First-principles data

Task: estimate the hybrid DFT (HSE06) result for BaLa2MgS5 [I4/mcm] (-2% uniaxial strain along [110]).
Answer: calculated minimum direct energy gap 2.280 eV

Q: What does GW (G0W0@r²SCAN) give for Ga5Al3Te3Se5 [P3m1] (at 0.5 GPa)?
A: The calculated minimum direct energy gap is 1.700 eV.

Q: What does hybrid DFT (HSE06) give for CsRbNaYCl6 [F-43m]?
A: The calculated minimum direct energy gap is 6.515 eV.

Q: What does HISS give for C2H7N3O2 [P-1] (at 4 GPa)?
A: The calculated minimum direct energy gap is 5.483 eV and the hole effective mass (harmonic mean over directions) is 2.432 m₀.

Task: estimate the PBE0 result for LiAuH2S2 [Pm].
Answer: calculated minimum direct energy gap 2.291 eV

Task: estimate the hybrid DFT (HSE06) result for PdSBr [C2/m] (+3% biaxial strain in the (001) plane, other dimensions held).
Answer: calculated minimum direct energy gap 1.772 eV

Q: What does DD-r²SCANH give for α-TeO2 [P41212] (+2% uniaxial strain along [001], other dimensions held)?
A: The calculated minimum direct energy gap is 4.839 eV.
As measured, unstrained TeO2 (alpha-TeO2 (paratellurite), P41212) has a smallest direct gap of 3.79 eV (powder, diffuse reflectance spectroscopy).

Task: estimate the DFT (PBEsol) result for B7N3P3As [Imm2] (at 12 GPa) (remark: doubtful: the gap is so narrow that the bands may be crossed or inverted).
Answer: calculated minimum direct energy gap 0.029 eV

Task: estimate the hybrid DFT (HSE06) result for In4BP5 [I-4m2].
Answer: calculated minimum direct energy gap 0.962 eV

Q: What does DD-RSH-CAM give for Mg2TaN3 [C2/c] (-1.5% uniaxial strain along [010])?
A: The calculated minimum direct energy gap is 3.886 eV.

Task: estimate the hybrid DFT (HSE06) result for Al4GaSb5 [I-4].
Answer: calculated minimum direct energy gap 1.868 eV
In experiments on Al0.8Ga0.2Sb (alloy, F-43m), the band gap is 1.49 eV (300 K, cast ingot, p-type 8.6e17 to 2.8e18 cm-3, optical).

Task: estimate the DFT-LDA result for rocksalt indium(III) nitride [Fm-3m] (-1.6% biaxial strain in the (001) plane) (remark: doubtful: the gap is so narrow that the bands may be crossed or inverted).
Answer: calculated minimum direct energy gap 0.942 eV
Measurements on unstrained InN (P63mc) find a band gap of 0.7 eV (photoluminescence).

Task: estimate the HSE06+D3(BJ) result for Sc2CF2 [R-3m] (+1.5% shear strain between [11-20] and [0001]).
Answer: calculated minimum direct energy gap 2.350 eV

Q: What does MN15 give for InGa3AsP3 [Amm2]?
A: The calculated minimum direct energy gap is 2.997 eV.

Task: estimate the CAM-B3LYP result for selenium [C222_1] (-0.5% uniaxial strain along [100]).
Answer: calculated minimum direct energy gap 4.741 eV
When unstrained Se (P3221) is measured, the smallest direct gap is 1.95 eV (at an unstated temperature).

Q: What does hybrid DFT (HSE06) give for a 2D form of magnesium dichloride (+0.5% biaxial strain in its plane)?
A: The calculated minimum direct energy gap is 7.467 eV, the hole effective mass (harmonic mean over directions) is 0.987 m₀, the E_strain is 0.275 meV per atom and the mean in-plane 2D stress (positive = tensile) is 0.236 N/m.

Task: estimate the rVV10 result for C18H8N4O2 [C2/m].
Answer: calculated minimum direct energy gap 1.469 eV

Q: What does RS-DDH give for cadmium pyroniobate [C2/m]?
A: The calculated minimum direct energy gap is 5.544 eV.

Q: What does DFT (r2SCAN) give for K2AuI3Br2 [P-1]?
A: The calculated minimum direct energy gap is 0.499 eV.

Task: estimate the WC result for Mg2Ta2O7 [C2/m].
Answer: calculated minimum direct energy gap 4.032 eV

Task: estimate the r²SCAN0 result for γ-silicon nitride (-1.6% uniaxial strain along [110]).
Answer: calculated minimum direct energy gap 5.787 eV
Experiment gives unstrained Si3N4 (Fd-3m) a band gap of 4.85 eV (powder, soft X-ray emission and absorption).

Task: estimate the hybrid DFT (HSE06) result for Pb4SnSe2Te3 [R-3m].
Answer: calculated minimum direct energy gap 0.770 eV

Task: estimate the HSE12s result for SrAl2S4 [I422] (on the lattice of BaAl2S4).
Answer: calculated minimum direct energy gap 4.893 eV

Task: estimate the HSE06+D3 result for C20H14N2 [P-1] (at 1 GPa).
Answer: calculated minimum direct energy gap 2.951 eV and hole effective mass (harmonic mean over directions) 2.704 m₀